Computed values

| crystal | space group | case | measured | method | remark | result |
|---|---|---|---|---|---|---|
| SrB6 | Pm-3m | La replacing Sr, 1/8 substitution | - | PBEsol+D3 | doubtful: it includes the strain energy of another functional's geometry | substitution energy E_sub -0.66 eV |
| KMgBi | P4/nmm | - | a = 4.881, c = 8.377 Å (295 K, powder X-ray diffraction) | r²SCAN | - | a-axis length 4.897 Å; lattice parameter c 8.389 Å |
| defect chalcopyrite CdAl2Te4 | I-4 | - | - | LDA | - | formation energy from the elements -0.45 eV per atom |
| zabuyelite (Li2CO3) | C2/c | (001) surface, 8.4 Å film | bulk Li2CO3 (C2/c): optical gap 7.5 eV (roughly, between 7.1 and 7.6 eV by the onset's assumed shape, at 295 K, by reflection electron energy loss spectroscopy) | PBE0@PBE | - | calculated bandgap 7.49 eV |
| ZnSn3Te4 | Pm-3m | - | - | LDA (VWN) | doubtful: it includes the strain energy of another functional's geometry | enthalpy of mixing ΔH_mix from the Fm-3m end members SnTe and ZnTe 42.76 meV/atom |
| Sc3B5AsP7 | Pm | - | - | r²SCAN | - | calculated bandgap 0.00 eV |
| L12 MnZn3 | Pm-3m | (111) surface, 8.8 Å film | - | optB86b-vdW | not the ground state | work function Φ 4.55 eV |
| TiSiC2 (11-20) | R3m | 8.0 Å slab | - | PBE | - | specific surface energy 1.91 J/m2 |
| FeNiB2 (010) | P2_1/m | 7.5 Å slab | - | PBEsol | doubtful | IP 5.36 eV |
| InAlO3 | R3m | - | - | PBEsol | doubtful | directional harmonic mean hole mass ⟨1/mh*⟩⁻¹ 1.465 m₀ |
| ScInN2 | Cmmm | - | - | PET-OMAD-S (machine-learned potential) | - | mean atomic volume 11.9 Å³/atom |
| epsilon-FeSi | - | neutral Fe vacancy, 32-atom simulation cell, Si-rich chemical potentials | - | LDA | doubtful: it includes the strain energy of another functional's geometry | E_f 0.29 eV |
| AuCuIn4 (100) | I422 | 13.6 Å slab | - | vdW-DF-cx | - | calculated bandgap 0.00 eV |
| delafossite CuYO2 | R-3m | (11-20) surface, 7.0 Å film | - | PBEsol | - | EA 1.89 eV |
| ordered TiTa0.5Nb0.5Co6 | I4/mmm | - | - | PET-OMat-S (machine-learned potential) | - | mean atomic volume 11.7 Å³/atom |
| Pd2Pt4Ge3 | Amm2 | - | - | PBEsol | doubtful: it includes the strain energy of another functional's geometry | enthalpy of mixing ΔH_mix from the P-62m end members Pt2Ge and Pd2Ge -31.43 meV/atom |
| half-Heusler LiInSn | F-43m | - | - | PBEsol | - | DOS within ~0.4 eV of EF 0.132 states/eV per atom |
| ordered TlAl0.5In0.5Se2 | I-42m | - | - | PET-OMat-S (machine-learned potential) | - | mean atomic volume 28.7 Å³/atom |
| CdHfCl6 | R3 | - | - | MACE-MPA-0+D3(BJ) (machine-learned potential) | - | wavenumber of the lowest-lying optical phonon at the Brillouin zone centre (negative if imaginary) 42.45 1/cm |
| ordered Na0.5Li0.5TaO3 | R3 | - | - | LDA | - | mean atomic volume 10.9 Å³/atom |
| In4TeSeS2 | Cm | - | - | r2SCAN+D3(BJ) | - | conduction-band effective mass 0.16 m₀ |
| ordered AlIn0.5Ga0.5O3 | R3 | neutral antisite Al on the Ga sublattice, 40-atom supercell | - | LDA | - | calculated largest gap near EF 3.235 eV; calculated gap between the highest occupied and lowest unoccupied levels 3.235 eV |
| CoNi3Ag4Cu8 | P3m1 | - | - | PET-OMat-S (machine-learned potential) | - | K0 134 GPa |
| ZnSiN2 (11-20) | R3m | 7.7 Å slab | - | PBE0@PBE | - | EA 3.68 eV |